DFT results

At the hybrid DFT (HSE06) level, Cu₂Ga₂Si₃P₄Se₄ in P4̄, no. 81 shows a calculated min. direct gap of 1.91 eV and a D_calc of 4.27 g/cm3.

According to HSE06+D3, SrHfSe3 in Pnma has a calculated min. direct gap of 0.72 eV, a calculated band-gap energy (incl. SOC) of 0.65 eV, a D_calc of 6.86 g/cm3 and a ΔE vs. competing phases of -12 meV/atom.

According to hybrid DFT (HSE06), LaBiHfO₆ in P312, no. 149 has a calculated min. direct gap of 3.60 eV.

According to hybrid DFT (HSE06), KVTeO5 in P21/c has a calculated min. direct gap of 4.47 eV.

At the hybrid DFT (HSE06) level, BiSe₂ in C2/m, no. 12 shows a calculated min. direct gap of 1.22 eV.

At the hybrid DFT (HSE06) level, NaAlO₂ in Cc, no. 9 shows a calculated min. direct gap of 4.74 eV, a D_calc of 2.79 g/cm3 and a ΔE vs. competing phases of 75 meV/atom. In the lab, NaAlO2 (β, Pna21) shows a density of 2.693 g/cm³.

According to hybrid DFT (HSE06), Zn₆SbBrO₁₂ in R3̄, no. 148 has a calculated min. direct gap of 2.21 eV and a calculated band-gap energy (incl. SOC) of 2.03 eV.

According to hybrid DFT (HSE06), PdAlGeIrTe₂ in P2₁/c, no. 14 has a calculated min. direct gap of 0.92 eV.

According to hybrid DFT (HSE06), In₂SbSe₂ in C2/m, no. 12 has a calculated min. direct gap of 1.36 eV and a calculated band-gap energy (incl. SOC) of 1.02 eV.

According to hybrid DFT (HSE06), PdHfS₂ in P3m1, no. 156 has a calculated min. direct gap of 1.57 eV.

According to HSE06+D3, BeAl₂SeS₃ in Pnma, no. 62 has a calculated min. direct gap of 3.18 eV, a calculated band-gap energy (incl. SOC) of 3.17 eV, a D_calc of 2.94 g/cm3 and a ΔE vs. competing phases of 123 meV/atom.

According to DFT (r2SCAN), LaVO3 in Pnma has a calculated min. direct gap of 0.67 eV.

According to hybrid DFT (HSE06), 2H-YCuO₂ in P6₃/mmc, no. 194 has a calculated min. direct gap of 4.06 eV and a calculated band-gap energy (incl. SOC) of 3.93 eV. Experiment gives YCuO2 (phase not stated) an optical gap of 3.5 eV.

At the hybrid DFT (HSE06) level, Ce2Ho3Pa3O16 in P-4m2 (remark: 4f levels left out) shows a calculated min. direct gap of 3.63 eV.

According to hybrid DFT (HSE06), Al₃SbP₂ in I4̄m2, no. 119 has a calculated min. direct gap of 1.83 eV and a calculated band-gap energy (incl. SOC) of 1.43 eV.

At the hybrid DFT (HSE06) level, Mg₃MnO₅ in C2/m, no. 12 shows a calculated min. direct gap of 4.07 eV, a D_calc of 3.87 g/cm3 and a ΔE vs. competing phases of 40 meV/atom.

According to r2SCAN+rVV10, NdOCl in P4/nmm (remark: 4f levels left out) has a calculated min. direct gap of 5.06 eV. Experiment gives NdOCl (P4/nmm) a band gap of 4.57 eV (nanostructure).

According to r2SCANh, Ba₉As₂Se₆ in Cmcm, no. 63 has a calculated min. direct gap of 1.74 eV, a calculated band-gap energy (incl. SOC) of 1.72 eV, a D_calc of 4.75 g/cm3 and a ΔE vs. competing phases of 30 meV/atom.

According to hybrid DFT (HSE06), La₂W₃O₁₂ in C2/c, no. 15 has a calculated min. direct gap of 5.43 eV.

According to hybrid DFT (HSE06), NaSrSbO₄ in P2₁/c, no. 14 has a calculated min. direct gap of 4.56 eV and a calculated band-gap energy (incl. SOC) of 4.36 eV.

According to hybrid DFT (HSE06), MgBe3Se4 in Amm2 has a calculated min. direct gap of 3.47 eV.

According to hybrid DFT (HSE06), AgSnBr3 in R3c has a calculated min. direct gap of 3.22 eV.

At the hybrid DFT (HSE06) level, Ca₃AgAlAs₂Se₂ in Cc, no. 9 shows a calculated min. direct gap of 2.30 eV, a calculated band-gap energy (incl. SOC) of 2.23 eV, a D_calc of 4.11 g/cm3 and a ΔE vs. competing phases of 176 meV/atom.

At the hybrid DFT (HSE06) level, CsBa₂W₂ReO₁₂ in C2/c, no. 15 shows a calculated min. direct gap of 4.78 eV.

According to hybrid DFT (HSE06), Cu2MgIn2S5 in Cm has a calculated min. direct gap of 1.30 eV, a calculated band-gap energy (incl. SOC) of 1.29 eV, a D_calc of 4.12 g/cm3 and a ΔE vs. competing phases of 19 meV/atom.

According to HSE06+D3, SnCl₂ in P3̄m1, no. 164 has a calculated min. direct gap of 3.37 eV, a calculated band-gap energy (incl. SOC) of 2.71 eV, a D_calc of 3.58 g/cm3 and a ΔE vs. competing phases of 93 meV/atom. Experimentally, SnCl2 (Pnma) has a band gap of 3.9 eV. Experimentally, SnCl2 (phase not stated) has a density of 3.95 g/cm³ (orthorhombic).

According to hybrid DFT (HSE06), Al4O2(BO4)(BO3) in Cmc21 has a calculated min. direct gap of 7.31 eV.

According to r2SCAN+rVV10, LaYGaN₃ in C2/c, no. 15 has a calculated min. direct gap of 2.34 eV.

According to hybrid DFT (HSE06), Cs₂Rb₂Ge₄Nb₂O₁₅ in C2, no. 5 has a calculated min. direct gap of 4.61 eV.

At the hybrid DFT (HSE06) level, CuMgO₂ in Cmme, no. 67 shows a calculated min. direct gap of 3.10 eV, a D_calc of 5.25 g/cm3 and a ΔE vs. competing phases of 37 meV/atom.

At the hybrid DFT (HSE06) level, GaAlAs₂ in P4₁2₁2, no. 92 shows a calculated min. direct gap of 1.98 eV and a calculated band-gap energy (incl. SOC) of 1.56 eV.

According to hybrid DFT (HSE06), Ba₂Pa₂O₇ in Fd3̄m, no. 227 has a calculated min. direct gap of 2.75 eV.